First-principles data

Calculations on intermetallic PtPb₂ (No. 140) with r²SCAN yield a volume of 24 Å³ per atom.
Calculations on iron cobalt sulfide (FeCo₃S₈) (No. 148) (+1% biaxial strain in the (0001) plane) with GGA-PBE yield a volume of 14 Å³ per atom.
Calculations on tantalum niobium carbide (Ta₃Nb₃C₄) (No. 156) with PET-OMAD-S (machine-learned potential) yield a volume of 13 Å³ per atom.
Calculations on Sn₂GeSiO₈ (No. 10) (+4.5% biaxial strain in the (001) plane) with rigid-ion Morse (force field) yield a volume of 11 Å³ per atom.
With DFT-LDA, we obtain for TiNbN2 (P2/m) a volume of 10 Å³ per atom.
Calculations on intermetallic Ti₄IrCu₃ (No. 123) with RPBE yield a volume of 15 Å³ per atom.
Calculations on W4S3Se5 (P3m1) (+2% biaxial strain in the (0001) plane) with rev-vdW-DF2 yield a volume of 20 Å³ per atom.
With DFT-LDA, we obtain for Pb₃SnSeTe₃ (No. 123) a volume of 30 Å³ per atom.
With GGA-PBEsol, we obtain for MgSnO2 (P-6m2) a volume of 15 Å³ per atom.
Calculations on SiC (No. 194) with r²SCAN yield a volume of 8 Å³ per atom. Experimentally, SiC (R3m) has a volume of 10.33 Å³/atom (diffraction).
Calculations on CdZnS2 (P3m1) with Stillinger-Weber (force field) yield a volume of 22 Å³ per atom.
With PET-OMAD-S (machine-learned potential), we obtain for indium gallium telluride (In₃GaTe₄) (No. 97) a volume of 29 Å³ per atom.
Calculations on tantalum molybdenum selenide (TaMoSe₄) (No. 10) (at 1 GPa) with rev-vdW-DF2 yield a volume of 21 Å³ per atom.
With GGA-PBEsol, we obtain for FeSbO₄ (No. 22) a volume of 12 Å³ per atom.
Calculations on 1T-SnSe₂ (No. 164) (-0.75% uniaxial strain along [1-100]) with DFT-LDA yield a volume of 24 Å³ per atom. Measurements on unstrained SnSe2 (P-3m1) find a volume of 25.64 Å³/atom (diffraction).
Calculations on AlB₃N₄ (No. 215) (+4.5% uniaxial strain along [111]) with PBEsol+D3(BJ) yield a volume of 7 Å³ per atom.
With PET-OMAD-S (machine-learned potential), we obtain for rhombohedral GeTe a volume of 26 Å³ per atom. In the lab, GeTe (Fm-3m) shows a volume of 27.16 Å³/atom (diffraction).
With PBE+D3(BJ), we obtain for sodium gold telluride (NaAuTe) (No. 194) (+1% uniaxial strain along [0001]) a volume of 25 Å³ per atom. In the lab, unstrained NaAuTe (P63/mmc) shows a volume of 25.54 Å³/atom (diffraction).
Calculations on strontium tin oxide (SrSnO₃) (No. 74) (-1.5% biaxial strain in the (001) plane) with rigid-ion Morse (force field) yield a volume of 13 Å³ per atom. When unstrained SrSnO3 (Pnma) is measured, the volume is 13.13 Å³/atom (diffraction).
Calculations on cesium thallium bismuth bromide (Cs₂TlBiBr₆) (No. 225) (-0.75% biaxial strain in the (001) plane) with GGA-PBE yield a volume of 44 Å³ per atom.
With r2SCAN+D3(BJ), we obtain for YNbSe₂Te₂ (No. 187) a volume of 27 Å³ per atom.
Calculations on CoAlO3 (R-3) (at 9 GPa) with AM05 yield a volume of 8 Å³ per atom.
Calculations on mercury zinc telluride (HgZnTe₂) (No. 160) with Stillinger-Weber (force field) yield a volume of 31 Å³ per atom.
Calculations on Zr₄CN₃ (No. 166) with PET-OMat-S (machine-learned potential) yield a volume of 12 Å³ per atom.
With revPBE, we obtain for intermetallic HfZr (No. 187) (+1% biaxial strain in the (0001) plane) a volume of 24 Å³ per atom.
Calculations on cadmium zinc selenide (CdZnSe₂) (No. 160) with PBE+D4 yield a volume of 26 Å³ per atom.
With GGA-PBEsol, we obtain for fluorite-type CoSi₂ (+1.6% biaxial strain in the (001) plane) a volume of 13 Å³ per atom. Experimentally, unstrained CoSi2 (Fm-3m) has a volume of 12.87 Å³/atom (diffraction).
Calculations on intermetallic NbMoCo₆ (No. 187) (-0.75% uniaxial strain along [0001]) with GGA-PBE yield a volume of 12 Å³ per atom.
With SevenNet-l3i5 (machine-learned potential), we obtain for strontium aluminum hafnium oxide (SrAl₂HfO₆) (No. 121) a volume of 10 Å³ per atom.
Calculations on rock salt TiN (No. 225) with r²SCAN yield a volume of 10 Å³ per atom. Experimentally, TiN (Fm-3m) has a volume of 9.49 Å³/atom (diffraction).
Calculations on K₄BePAs (No. 160) with GGA-PBE yield a volume of 34 Å³ per atom.
Calculations on WSO₆ (No. 90) with PET-MAD-S 1.6 (machine-learned potential) yield a volume of 14 Å³ per atom.